compound, space group, system, functional, remark, volume [Å³/atom], experiment
Ni2Au, "I4/mmm, #139", -, OFR2, -, 12.7, -
Ta3Tl, "P4/mmm, #123", at 3 GPa, PET-OMat-S (machine-learned potential), -, 18.9, -
Zr2Ru, P-3m1, -, HSE06, -, 18.6, -
YAgOS, "R-3m, #166", -, r2SCAN, -, 17.4, -
4H-germanium, -, -0.8% uniaxial strain along [11-20], Tersoff (force field), -, 22.5, "unstrained Ge (Fd-3m): volume 22.63 Å³/atom (298 K, diffraction)"
ZrVSn, "P4/nmm, #129", -, r2SCAN, -, 19.5, -
L12 Fe3Ge, -, -2% uniaxial strain along [111], SevenNet-0 (machine-learned potential), -, 12.1, unstrained Fe3Ge (P63/mmc): volume 12.21 Å³/atom (diffraction)
MgTi4InN2, "P-6m2, #187", -, r2SCAN, -, 14.5, -
ZnAlPO, Pca21, -, r2SCAN, -, 15.5, -
In6PSb5, P3m1, -, PET-MAD-S 1.6 (machine-learned potential), -, 33.3, -
TiNbGa2, "P4/mmm, #123", -, PBEsol, -, 15.5, -
Hf2In2N, "R-3m, #166", -, OFR2, -, 18.3, -
KRb2Cu3As2, "R-3m, #166", -, PET-MAD-S 1.6 (machine-learned potential), -, 26.8, -
ordered Mo0.75W0.25O3, "P1, #1", -, LDA, -, 12.1, -
Sc2AlP, "Cmcm, #63", -, HISS, -, 19.8, -
In2Al2PAs3, Pmm2, -, MACE-MPA-0 (machine-learned potential), -, 25.5, -
TaVMn4Ga2, "I4/mmm, #139", -, r2SCAN, doubtful, 14.1, -
PtNO2F6, "Cmmm, #65", at 1.5 GPa, SCAN+rVV10, -, 11.6, -
MoAl, "P4/mmm, #123", -, HSEsol, -, 14.8, -
TiMoGeC3, "P3m1, #156", -0.8% biaxial strain in the (0001) plane, PBEsol, -, 12.4, -
Al3GaSnAs2Se, "Cm, #8", -, HSE06, -, 24.9, -
copper(I) perrhenate (CuReO4), "I-4, #82", -, HSE06, -, 26.1, -
palmierite-type Ba3Nb2O8, "R-3m, #166", -, r2SCAN, -, 17.4, volume 17.29 Å³/atom (diffraction)
CaIn2Sb, C2/m, -, PBEsol, -, 25.9, -